Computed values

CsCl-type MgLa, uniaxial [001] strain of +1% by DFT (PBEsol) => electrical resistivity at 300 K 41.6 μΩ·cm
TiHfCN [No. 123] by DFT (PBEsol) => electrical resistivity at 300 K 14.7 μΩ·cm
TaRhCo$_2$ [No. 123] by DFT (PBEsol) => electrical resistivity at 300 K 11.0 μΩ·cm
rutile-type iridium oxide, at 4.5 GPa by DFT (PBEsol) => electrical resistivity at 300 K 7.6 μΩ·cm [measured: IrO2 (rutile, P42/mnm) at ambient pressure: resistivity 35 μΩ cm (bulk)]
hcp Ca [P63/mmc], started as hcp by r2SCAN meta-GGA => electrical resistivity at 300 K 8.5 μΩ·cm [measured: Ca (Fm-3m): resistivity 3.36 μΩ cm (polycrystal, 293 K, handbook value)]
CsCl-type CaPd by r2SCAN meta-GGA => electrical resistivity at 300 K 7.3 μΩ·cm